First-principles data

Formula & Symmetry & Case & observed & Theory & Result \\
\hline
ScMnC2 & P63/mmc & double counting: fixed, bands: pbesol, kelvin: 600 & - & PBEsol+DMFT at 600 K with a fixed double counting & magnetic-ion share of the DMFT DOS at the gap edge where that share is smaller (0 if gapless or if a wide band sets the gap) 0.00 % \\
(010)-oriented Sn2Tl2Pm7Ca5N4 surface & P2/m & - & - & r2SCAN & surface energy 1.1 J/m^2 \\
Be2SiO4 & Pc & - & Be2SiO4 (R-3): volume 8.75 Å³/atom (298 K, diffraction) & r2SCAN & volume per atom 9 A^3/atom \\
Nb2Ba3O8 & C2/c & - & - & G0W0 with the Bethe-Salpeter equation (from r2SCAN) & calculated optical energy gap from BSE on top of G0W0 5.76 eV; lowest zero-momentum exciton energy E_X (G0W0/BSE) 5.77 eV; calculated exciton binding energy E_b accounted for in the optical band gap 1.06 eV \\
Co2BiYSe5 & P21/m & - & - & r2SCAN+U+rVV10 & volume per atom 27 A^3/atom \\
NiMgH3 & Pm-3m & - & - & r2SCAN & rigidity modulus 47 GPa; elastic modulus (E) 125 GPa \\
Pt4Ge & P-1 & - & - & r2SCAN & volume per atom 15 A^3/atom \\
Cr4FeLiS8 & F-43m & - & - & r2SCAN & mass density 3.51 g/cc; signed distance to the hull of all other phases (positive above) -18 meV per atom; cohesive energy E_c 4.18 eV/atom \\